DFT results

We ran GW (G0W0 from HSE06) on Br1 F3 Pd1 Rb1 Tl1 (Pm) and found that its calculated band gap is 4.84 eV.
When ordered Ga0.5In0.5AlO3 (P-3m1) is calculated with PBEsol, the static dielectric constant is 12.2.
We ran PBEsol on NbW (Pm-3m) and found that its density of states within about 0.2 eV of the Fermi level is 0.592 states/eV per atom, its mean Fermi velocity is 8.177 10⁵ m/s, its Drude plasma energy (mean over directions) is 8.363 eV, its resistivity times mean free path, ρλ (mean over directions) is 6.645 10⁻¹⁶ Ω m² and its energy relative to the Cmmm structure is 8.50 meV/atom.
When ordered Ga0.75Al0.25P (Pm) is calculated with PBEsol, the formation energy is -0.44 eV per atom.
When Cd1 N2 Si1 (R-3m) is calculated with r²SCAN (remark: without LO-TO splitting), the highest zone-center phonon frequency is 1246 cm⁻¹.
When Cs1 Li1 O2 Zn1 (I-4m2) is calculated with r²SCAN (remark: without LO-TO splitting), the highest zone-center phonon frequency is 501 cm⁻¹.
We ran HSE06 on TaNbCuAl3 (R3m) (-1% uniaxial strain along [1-100]) and found that its energy relative to the unstrained cell is 1.546 meV/atom and its uniaxial stress, positive in tension is -3.156 GPa.
When Au1 Mg4 Rh1 (P4/mmm) is calculated with r2SCAN+SOC (remark: doubtful: it includes the strain energy of another functional's geometry), the formation energy is -0.45 eV per atom.
When Bi2O2Se (Immm) is calculated with r2SCAN+D4 (remark: without LO-TO splitting), the highest zone-center phonon frequency is 341 cm⁻¹.
We ran DSH on CuYCl4 (I-4) and found that its calculated smallest direct gap is 6.980 eV.
We ran PET-OMAD-S (machine-learned potential) on Al1 Li1 Y4 Zn2 (R-3m) and found that its volume is 22.6 Å³ per atom.
We ran PBEsol on ordered Zn0.25Cd0.75S0.25Se0.5Te0.25 (Cm) (uniaxial [010] strain of +2%) (remark: without LO-TO splitting) and found that its highest zone-center phonon frequency is 266 cm⁻¹.
We ran vdW-DF-cx on C1 N5 Ti6 (P-31m) (remark: doubtful: it includes the strain energy of another functional's geometry) and found that its formation energy is -1.88 eV per atom.
When Au1 Zn1 Zr2 (Cmmm) is calculated with PBEsol, the density of states within about 0.2 eV of the Fermi level is 0.918 states/eV per atom, the mean Fermi velocity is 4.484 10⁵ m/s, the shear modulus (Hill average) is 39.83 GPa, the Young's modulus (Hill average) is 108.0 GPa, the Drude plasma energy (mean over directions) is 5.879 eV and the resistivity times mean free path, ρλ (mean over directions) is 7.939 10⁻¹⁶ Ω m².
When corundum-type gallium sesquioxide is calculated with r²SCAN, the calculated band gap is 3.46 eV. In experiments on it, the band gap is 5.1 eV (α, corundum).
When Hf2 Hg1 Ti1 (P4/mmm) (in the MgHf2Ti lattice) is calculated with LDA, the calculated band gap is 0.00 eV.
When As1 Ga4 N3 (P3m1) is calculated with PBEsol, the density of states within about 0.2 eV of the Fermi level is 0.154 states/eV per atom.
We ran PET-OMat-S (machine-learned potential) on ordered Sr0.5Ca1.5N2H (P1) and found that its formation energy is -0.62 eV per atom.
We ran PBEsol+SOC on Nd1 O1 Sb1 Ta1 (P4/nmm) and found that its density of states within about 0.2 eV of the Fermi level is 2.186 states/eV per atom, its largest spin moment on one atom is 2.794 μB and its largest orbital moment on one atom, in size is 2.347 μB.
We ran PBEsol on Au1 F1 Ra1 S1 (P4/nmm) and found that its volume is 21.3 Å³ per atom.
We ran r²SCAN on As1 Sb1 Sr3 (Pmmn) and found that its mean electron effective mass is 0.51 electron masses.
We ran PET-MAD-S 1.6 (machine-learned potential) on w-boron monoarsenide and found that its volume is 13.7 Å³ per atom. In experiments on BAs (F-43m), the volume is 13.63 Å³/atom (diffraction).
We ran SG4 on CaPdAl6 (P4/mmm) (-0.8% biaxial strain in the (001) plane) (remark: without LO-TO splitting) and found that its highest zone-center phonon frequency is 404 cm⁻¹.
When yttrium orthoniobate (Cmc21) (in the LaNbO4 lattice) is calculated with HSE06, the calculated band gap is 4.47 eV. In the lab, unstrained YNbO4 (C2/c) shows a band gap of 4.1 eV (powder, absorption edge and luminescence excitation).